Q: What does HSE06 give for rhombohedral GdTlPo$_2$ (R$\bar{3}$m, #166)?
A: The calculated smallest direct band-gap energy E$_g$,dir is 0.80 eV.

Task: estimate the r²SCAN result for rhombohedral Pd$_2$AgGe$_4$ (R$\bar{3}$m, #166).
Answer: principal EFG component V$_{zz}$ at the Pd site -0.34 ×10²¹ V/m², η of the EFG at Pd 0.00, size of the Pd NMR quadrupolar coupling C$_Q$ 5.36 MHz, max. NQR freq. (Pd) 1.61 MHz, principal EFG component V$_{zz}$ at the Ag site -8.36 ×10²¹ V/m² and η of the EFG at Ag 0.00

Q: What does r²SCAN give for Ca4Mg3Cu2 (C2/m)?
A: The number of electrons in occupied 3d states per Cu atom is 9.9 and the occupied Cu 3d band center relative to the Fermi level is -3.18 eV.

Q: What does r²SCAN+rVV10 give for Hg2USe2 (C2/m)?
A: The reflectivity for light of wavelength 450 nm is 38 %, the reflectivity for light of wavelength 550 nm is 35 %, the reflectivity for light of wavelength 633 nm is 34 % and the reflectivity for light of wavelength 650 nm is 34 %.

Task: estimate the r²SCAN result for rhombohedral Y$_4$Sc$_3$ (R$\bar{3}$, #148).
Answer: number of electrons in occupied 4d states per Y atom 2.2, occupied Y 4d band center relative to the Fermi level -0.93 eV, number of electrons in occupied 3d states per Sc atom 1.7 and occupied Sc 3d band center relative to the Fermi level -0.80 eV

Task: estimate the r²SCAN result for Mn4FeCo3 (Immm).
Answer: mean atoms-in-molecules (AIM) basin volume for Mn 11.7 Å³, mean atoms-in-molecules (AIM) basin volume for Fe 11.4 Å³ and mean atoms-in-molecules (AIM) basin volume for Co 12.8 Å³

Q: What does r²SCAN give for BaPbGeO4 (P212121)?
A: The number of electrons in occupied 4s states per Ge atom is 0.5, the centre of gravity of the occupied Ge 4s states with respect to the top of the valence band is -6.33 eV, the number of electrons in occupied 4p states per Ge atom is 1.0, the centre of gravity of the occupied Ge 4p states with respect to the top of the valence band is -3.42 eV, the number of electrons in occupied 2p states per O atom is 5.1 and the centre of gravity of the occupied O 2p states with respect to the top of the valence band is -1.84 eV.

Task: estimate the r²SCAN result for trigonal Cs$_3$BaMg$_2$F$_9$ (P$\bar{3}$m1, #164).
Answer: conduction-band density-of-states effective mass 0.48 m_e, effective density of states at the conduction band edge at room temperature 8.2e+18 per cm³, ΔE to next CB 0.48 eV, hole effective mass m$_h$* 4.6 m_e, m*$_{DOS}$,h 5.9 m_e and VB effective density of states at room temperature 3.6e+20 per cm³

Task: estimate the r²SCAN result for rhombohedral Pt$_3$InB (R$\bar{3}$m, #166).
Answer: shear modulus G 43.8 GPa, E 119 GPa, Poisson's ratio 0.36, volumetric mass density 14.7 g/cc, B 117 GPa and universal anisotropy factor A$_U$ 4.8

Task: estimate the r²SCAN result for tetragonal Sc$_3$Ag$_2$Al (P4/mmm, #123).
Answer: Bader partial charge averaged over Sc sites 1.47 e, Bader partial charge averaged over Ag sites -1.53 e and Bader partial charge averaged over Al sites -1.35 e

Q: What does r²SCAN+rVV10 give for C5H13ClN2O (P21)?
A: The conduction-band density-of-states effective mass is 11 m_e, the effective density of states at the conduction band edge at room temperature is 9.2e+20 per cm³, the ΔE to next CB is 0.00 eV, the hole effective mass m$_h$* is 11 m_e, the m*$_{DOS}$,h is 15 m_e and the VB effective density of states at room temperature is 1.5e+21 per cm³.

Task: estimate the r²SCAN result for monoclinic LiMoO$_2$(PO$_4$) (P2$_1$/c, #14).
Answer: cell volume per atom 12.5 Å³ per atom
Measurements on it find a volume of 12.47 Å³/atom (293 K, diffraction).